{"compound": "RuIr7", "space_group": "Fm-3m", "method": "MS2", "volume [Å³/atom]": 14}
{"compound": "Na₄RaP₂", "space_group": "R3̄m, No. 166", "method": "HSE06", "lattice constant a [Å]": 4.910, "lattice constant c [Å]": 26.31, "density [g/cm³]": 3.446, "mean distance to the nearest neighbour [Å]": 2.974, "shortest distance from Ra to its first shell of neighbours [Å]": 3.577, "longest distance from Ra to its first shell of neighbours [Å]": 3.695}
{"compound": "MoZn₂Al", "space_group": "P4/mmm, No. 123", "system": "+1.5% shear strain between [100] and [001]", "method": "LDA", "lowest optical phonon at the zone centre (negative if imaginary) [cm⁻¹]": 166.8}
{"compound": "Cu₂InGaS₄", "space_group": "I4̄, No. 82", "system": "+1.5% uniaxial strain along [110]", "method": "HSE06", "theoretical smallest direct gap [eV]": 1.683, "energy relative to the unstrained cell [meV/atom]": 1.186, "uniaxial stress, positive in tension [GPa]": 1.242}
{"compound": "AlNi", "space_group": "R-3m", "method": "r2SCAN+rVV10", "volume [Å³/atom]": 12, "observed": "AlNi (Pm-3m): volume = 11.96 Å³/atom (diffraction)"}
{"compound": "In₃BP₄", "space_group": "R3m, No. 160", "method": "HSE06", "formation energy [eV/atom]": 0.0}
{"compound": "MgPb2Se3", "space_group": "P-3m1", "method": "r2SCAN", "volume [Å³/atom]": 26}
{"compound": "Na₂LiInBr₂Cl₄", "space_group": "P1, No. 1", "method": "r2SCAN", "lowest optical phonon at the zone centre (negative if imaginary) [cm⁻¹]": 50.76, "mean electronic relative permittivity": 2.728, "long-wavelength refractive index (mean over directions)": 1.651}
{"compound": "1T-VSe2", "space_group": "P-3m1", "method": "r2SCAN+D3(BJ)", "lattice constant a [Å]": 3.402, "lattice constant c [Å]": 6.074, "density [g/cm³]": 5.696, "mean distance to the nearest neighbour [Å]": 2.489, "mean distance from Se to its 3 nearest neighbours [Å]": 2.489, "observed": "a = 3.356, c = 6.15 Å (C6)"}
{"compound": "IrB2", "space_group": "P63/mmc", "method": "r2SCAN", "resistivity times mean free path, ρλ (along c) [10⁻¹⁶ Ω m²]": 5.503}
{"compound": "GeC", "space_group": "P6̄m2, No. 187", "system": "-1% biaxial strain in the (0001) plane", "method": "r2SCAN", "lowest optical phonon at the zone centre (negative if imaginary) [cm⁻¹]": 100.1}
{"compound": "NbMo₂Al₉", "space_group": "Fmmm, No. 69", "method": "r2SCAN", "lattice constant a [Å]": 5.370, "lattice constant b [Å]": 8.404, "lattice constant c [Å]": 16.15, "density [g/cm³]": 4.809, "mean distance to the nearest neighbour [Å]": 2.664}
{"compound": "Sn4SiGe5", "space_group": "Imm2", "system": "-3% biaxial strain in the (010) plane", "method": "vdW-DF3-opt1", "theoretical band gap [eV]": 0.0}
{"compound": "Sr₂MnO₃", "space_group": "Immm, No. 71", "system": "+1% uniaxial strain along [010]", "method": "r2SCAN", "volume [Å³/atom]": 15}
{"compound": "In2SbTe", "space_group": "P4/mmm", "method": "r2SCAN", "lowest optical phonon at the zone centre (negative if imaginary) [cm⁻¹]": 29.88}
{"compound": "GeSbO2I", "space_group": "I4mm", "method": "HSE06", "theoretical band gap [eV]": 2.0}
{"compound": "Ni₇Zn", "space_group": "Fm3̄m, No. 225", "method": "MACE-MPA-0 (machine-learned potential)", "lowest optical phonon at the zone centre (negative if imaginary) [cm⁻¹]": 123.5}
{"compound": "Sr2AuN", "space_group": "R-3m", "system": "on the lattice of Ca2AuN", "method": "WC", "theoretical smallest direct gap [eV]": 0.251}
{"compound": "Ni₂AlGa", "space_group": "P4/mmm, No. 123", "system": "on the lattice of Pd2AlGa", "method": "r2SCAN", "lowest optical phonon at the zone centre (negative if imaginary) [cm⁻¹]": 73.45}
{"compound": "ZrTe", "space_group": "P6₃mc, No. 186", "method": "PET-OMAD-S (machine-learned potential)", "volume [Å³/atom]": 27, "observed": "ZrTe (P-6m2): volume = 23.63 Å³/atom (diffraction)"}
{"compound": "Be₂Zn₃Se₃TeS", "space_group": "Cm, No. 8", "method": "PBEsol", "hole mass (harmonic mean over directions) [m_e]": 0.312, "shear modulus (Hill average) [GPa]": 36.15, "Young's modulus (Hill average) [GPa]": 92.30, "Poisson's ratio (Hill average)": 0.276, "longitudinal speed of sound in a polycrystal [km/s]": 4.850}
{"compound": "NaAg₂ScCl₆", "space_group": "R3̄, No. 148", "system": "-1% uniaxial strain along [1-100]", "method": "PBEsol", "lowest optical phonon at the zone centre (negative if imaginary) [cm⁻¹]": 36.65, "mean electronic relative permittivity": 3.905, "long-wavelength refractive index (mean over directions)": 1.976}
{"compound": "B₄N₂PAs", "space_group": "P3m1, No. 156", "method": "HISS", "lowest optical phonon at the zone centre (negative if imaginary) [cm⁻¹]": 145.0}
{"compound": "Ba₂SeH₂", "space_group": "P3̄m1, No. 164", "method": "LDA", "formation energy [eV/atom]": -1.2}
{"compound": "Zn₅S₄Te", "space_group": "R3m, No. 160", "system": "at 4.5 GPa", "method": "PBEsol", "lowest optical phonon at the zone centre (negative if imaginary) [cm⁻¹]": 30.97}
{"compound": "Mg₂Pb₃S₅", "space_group": "R3̄m, No. 166", "system": "-1% uniaxial strain along [1-100]", "method": "r2SCAN", "volume [Å³/atom]": 23}
{"compound": "BaCu2GeSe4", "space_group": "I222", "system": "+1.5% biaxial strain in the (001) plane", "method": "PBE0", "volume [Å³/atom]": 27}
{"compound": "pyrochlore Lu₂Ti₂O₇", "space_group": "Fd3̄m, No. 227", "system": "-1% uniaxial strain along [001]", "method": "PBEsol", "lowest optical phonon at the zone centre (negative if imaginary) [cm⁻¹]": -25.64, "mean electronic relative permittivity": 6.094, "long-wavelength refractive index (mean over directions)": 2.469, "birefringence (extraordinary less ordinary index)": -0.011}
{"compound": "CaIrSn", "space_group": "P4/nmm, No. 129", "system": "at 3 GPa", "method": "r2SCAN", "change in volume [%]": -3.729}
{"compound": "LiAlS₂", "space_group": "P3̄m1, No. 164", "method": "TASK", "hole mass (harmonic mean over directions) [m_e]": 1.000}
{"compound": "LaSe₂", "space_group": "Pma2, No. 28", "method": "PBEsol", "theoretical band gap [eV]": 0.0, "observed": "LaSe2 (P21/c): band gap = 1.06 eV (film, optical transmission)"}
{"compound": "NiCuSb₂", "space_group": "P3̄m1, No. 164", "system": "+1% biaxial strain in the (11-20) plane", "method": "HSE06", "lowest optical phonon at the zone centre (negative if imaginary) [cm⁻¹]": 105.8}